First-principles data

Calculations on rhombohedral AlBiO$_3$ (R3c, #161) ((10-10) plane strained biaxially by +1%) with DFT-HSE06 yield a volume of 11.3 Å3/atom.
With DFT-r2SCAN, we obtain for CsCl-type CoSi (Pm-3m, #221) (ε_[001] = +0.8%, uniaxial) a magnetization M of 0.46 μB/atom.
With DFT-r2SCAN, we obtain for Be$_2$Cd$_5$S$_6$Se (R3m, #160) a mass per unit volume of 4.465 g/cm³, a mean distance to the closest neighbouring atom of 2.360 Å, a lattice parameter a of 3.970 Å, a lattice parameter c of 69.59 Å and a ⟨d$_{NN}$⟩ (Be site, 4-fold coordination) of 2.297 Å.
Calculations on AuCaPd (Imma, #74) with DFT-r2SCAN (remark: doubtful: it includes the strain energy of another functional's geometry) yield an E$_{form}$ of -0.75 eV per atom.
Calculations on C$_4$Fe$_3$Mn (Pmm2, #25) with DFT (LDA) (remark: without LO-TO splitting) yield a highest-frequency Γ mode without LO–TO splitting of 773 cm^-1.
Calculations on AuCuNi$_2$S$_8$ (C2/m, #12) with rev-vdW-DF2 yield a D(E) averaged from about 0.4 eV below to about 0.4 eV above E$_F$ of 0.457 states/eV per atom.
With DFT-r2SCAN, we obtain for FeGaO$_4$ (P2$_1$/c, #14) (remark: not the ground state) a ⟨d$_{NN}$⟩ (Fe site, 6-fold coordination) of 1.850 Å.
Calculations on PrRbSe$_2$ (R-3m, #166) (at 1.5 gigapascals) with DFT-HSE06 yield a maximum site-projected spin moment of 1.984 Bohr magnetons.
With vdW-DF2, we obtain for CaYLi2Ga2 (P-3m1) (remark: doubtful: it includes the strain energy of another functional's geometry) an E$_{form}$ of -0.38 eV per atom.
Calculations on GeO$_3$Ti (P4mm, #99) (at 8 gigapascals) with DFT-r2SCAN yield a hole effective mass m$_h$* harmonically averaged over directions of 0.567 mₑ.
With DFT-r2SCAN, we obtain for Al$_8$Cu (I4/mmm, #139) ((001) plane strained biaxially by -1%) a D(E) averaged from about 0.2 eV below to about 0.2 eV above E$_F$ of 0.303 states/eV per atom, a strain energy of 2.356 meV/atom and a direction-averaged in-plane stress σ$_{ip}$ (positive for tension) of -2.294 GPa.
Calculations on wolframite-type MgO$_4$W (P2/c, #13) ((001) plane strained biaxially by +0.5%) with BLYP yield a calculated direct gap E$_g$,dir of 3.420 eV. In experiments on unstrained MgO4W (P2/c), the band gap is 4.95 eV (77 K, excitation threshold of thermally stimulated luminescence).